SevenNet-0 (machine-learned potential) run on Ag2Au3In2Sn2 (space group No. 44) (remark: without LO-TO splitting) finished: highest Γ-point phonon frequency = 136 cm-1
MACE-MPA-0 (machine-learned potential) run on Ba2BiO6Ta (space group No. 38) (remark: without LO-TO splitting) finished: highest Γ-point phonon frequency = 748 cm-1
GFN1-xTB (tight binding) run on AsGa3P2 (space group No. 156) (remark: without LO-TO splitting) finished: highest Γ-point phonon frequency = 327 cm-1
GGA-PBE run on C2LaNb (space group No. 123) (remark: without LO-TO splitting) finished: highest Γ-point phonon frequency = 575 cm-1
r²SCAN run on GeSi11 (space group No. 25) (remark: without LO-TO splitting) finished: highest Γ-point phonon frequency = 513 cm-1
Tersoff (force field) run on Ge5Si3 (space group No. 156), uniaxially strained by -3.6% along [0001], zero transverse strain (remark: without LO-TO splitting) finished: highest Γ-point phonon frequency = 522 cm-1
optB88-vdW run on γ-InSe (space group No. 160), uniaxially strained by +3% along [0001], zero transverse strain (remark: without LO-TO splitting) finished: highest Γ-point phonon frequency = 215 cm-1 [measured: unstrained InSe (γ (3R), R3m): highest zone-centre phonon = 225 cm⁻¹ (single crystal, A1 nonpolar mode, Raman scattering)]
SevenNet-0 (machine-learned potential) run on AgClSSr (space group No. 129) (remark: without LO-TO splitting) finished: highest Γ-point phonon frequency = 243 cm-1
GGA-PBEsol run on Se2Ta, free-standing 2D crystal, ΔL/L_0 = +2% along the in-plane direction orthogonal to a shortest lattice vector, other dimensions clamped (remark: without LO-TO splitting) finished: highest Γ-point phonon frequency = 254 cm-1
DFT-LDA run on Ga2PSb (space group No. 160), P = 8 GPa (remark: without LO-TO splitting) finished: highest Γ-point phonon frequency = 396 cm-1
PBE+D3(BJ) run on AlAs2Ga (space group No. 156), (0001)-plane biaxial strain: -0.8% (remark: without LO-TO splitting) finished: highest Γ-point phonon frequency = 364 cm-1
MACE-MPA-0 (machine-learned potential) run on Ge3Ni3PdSi (space group No. 6) (remark: without LO-TO splitting) finished: highest Γ-point phonon frequency = 342 cm-1
PET-OMAD-S (machine-learned potential) run on Si5Sn (space group No. 164), same cell size and shape as GeSi5 (remark: without LO-TO splitting) finished: highest Γ-point phonon frequency = 515 cm-1
r²SCAN run on Cl2Co, free-standing 2D crystal (remark: without LO-TO splitting) finished: highest Γ-point phonon frequency = 265 cm-1
DFT-LDA run on AsGaInN (space group No. 160) (remark: without LO-TO splitting) finished: highest Γ-point phonon frequency = 488 cm-1
CHGNet 0.3.0 (machine-learned potential) run on InMnO3 (space group No. 160) (remark: not the ground state; without LO-TO splitting) finished: highest Γ-point phonon frequency = 544 cm-1 [measured: InMnO3 (hexagonal ferroelectric P6_3cm, P63cm): highest zone-centre phonon = 680 cm⁻¹ (10 K, polarised Raman spectroscopy)]